InP, at 8 GPa; DFT-PBE; harmonic average of the effective mass of holes over crystal directions 0.167 m0; vs experiment: InP (F-43m) at ambient pressure: hole mass = 0.4 m_e (averaged)
SrAgTeF [No. 129]; DFT-PBEsol (remark: without LO-TO splitting); highest optical phonon frequency at Γ 253 cm⁻¹
wurtzite ZnS [P63mc], +2% biaxial strain in the (0001) plane; PBEsol+D3(BJ); average volume per atom 19.2 Å³ per atom; vs experiment: unstrained ZnS (P63mc): volume = 19.81 Å³/atom (diffraction)
Li2PdO2 [Immm], -1.5% uniaxial strain along [010]; DFT-PBEsol; distance from O to its farthest first-shell neighbor 2.045 Å; mean transverse strain ε$_{trans}$ 0.301 %